DFT results

With r2SCAN, we obtain for beryllium silicon nitride (P41212) a V/N of 8.7 Å³ per atom. Experiment gives BeSiN2 (Pna21) a volume of 8.36 Å³/atom (diffraction).

With HSE06, we obtain for defect chalcopyrite mercury gallium sulfide a computed direct gap E_g^dir of 2.66 eV. Experimentally, HgGa2S4 (I-4) has a smallest direct gap of 2.84 eV.

With r2SCAN, we obtain for HfO2: polar orthorhombic HfO2 with 1 La and 2 O added, and 1 Hf removed, in charge state −1, structure 03c1c4 an energy relative to the starting structure of -0.35 eV.

Calculations on interstitial H in PrYPd2 (Pmmn) with r2SCAN (remark: 4f moments left out) yield a binding energy of an extra hydrogen atom to the host lattice of 0.46 eV, an excess volume of the cell with one added H atom over the pristine cell of 1.3 Å^3 and a change in total magnetic moment of the cell on adding one H atom of 0.00 μB.

Calculations on SmPd2Au3 (C2221) with r2SCAN yield a crystal density of 14.12 g/cm3, a signed distance to the hull of all other phases (positive above) of -63 meV/atom and a density of states at the Fermi level of 0.20 per eV per atom.

Calculations on Au3VTe4 (P-43m) with r2SCAN+rVV10 yield a crystal density of 8.12 g/cm3, a signed distance to the hull of all other phases (positive above) of 101 meV/atom and a cohesive energy of 3.44 eV atom⁻¹.

With HSE06, we obtain for Rb2ZnO2 (Ibam) a computed bandgap of 3.56 eV.

With HSE06, we obtain for K2BaSnTe4 (I-42m) a computed direct gap E_g^dir of 1.56 eV.